Crystal & Space group & Functional & Remark & Result & experiment \\
\hline
hübnerite (manganese tungstate) & - & B3LYP & - & B$_{0}$ 125 GPa & bulk modulus 131 GPa (single crystal, high-pressure single-crystal diffraction of Macavei and Schulz) \\
ZrCl$_{3}$ (zirconium trichloride) & P6$_{3}$/mcm, No. 193 & r2SCAN0 & - & theoretical energy gap 2.33 eV & - \\
Au$_{3}$Hf & Pmmn, No. 59 & PET-MAD (a learned potential that was trained on r2SCAN), at its own relaxed structure and not DFT's & - & ΔH$_{f}$ -0.49 eV per atom & - \\
elpasolite cesium silver bismuth bromide & - & r2SCAN+D3 & the highest of several & wavenumber of the LO mode at the zone centre 180 cm^-1 & - \\
wolframite-type zinc tungstate & - & DFT-PBE & - & longitudinal sound speed c$_{l}$ 4.90 km s⁻¹; speed of sound (shear) 2.29 km s⁻¹; Θ$_{D}$ 334 K & - \\
MgB4 & Pnma & DFT-r2SCAN & - & theoretical energy gap 0.44 eV & - \\
rhombohedral chromium tribromide & - & B3LYP & it relaxed far from the starting structure & ΔH$_{f}$ -1.11 eV per atom & formation enthalpy -432.6 kJ/mol (298.15 K) \\
CrB-type scandium monosilicide & - & PBE+D3 & - & mean atomic volume 17.5 Å³ per atom & - \\